According to DFT-r2SCAN, AcAl2 (Fd-3m) (elements: metals) has a minimum site-exchange energy of two unlike atoms of 3.18 eV. According to DFT-r2SCAN, rock-salt manganese sulfide (face: (1 1 1), rich: S) has a surface formation energy of the most stable termination of the (111) facet at the upper limit of the sulfur chemical potential of 0.63 J/m2 and a work function of the energetically preferred (111) termination in the sulfur-rich limit of 6.47 eV. At the DFT-r2SCAN level, the (110) surface of TaTc24Sn4 (I-43m) shows an E_vac − EF of 4.53 eV. According to DFT-r2SCAN, Pd3Sb (Pm-3m) has a magnetic moment of 0.00 μ_B/atom. According to r²SCAN+U, Mn4Ta2O9 (P-3c1) has a calculated electronic band gap of 3.14 eV. Experimentally, Mn4Ta2O9 (P-3c1) has a band gap of 3.5 eV (powder, UV-vis diffuse reflectance). At the HSE06+TS (on r²SCAN+D4's structures) level, HfSe5 (Cmcm) (scheme: MBD-FI, parts: layers) shows an interlayer binding energy at the HSE06+TS level of 18.4 meV Å⁻². According to DFT-r2SCAN, ScMnB4 (Cmmm) has a V/N of 8.8 Å^3/atom. At the DFT-r2SCAN level, a (11-21) slab of Zr5Al3C (P6_3/mcm) shows a surface energy per unit area of 1.95 J/m2.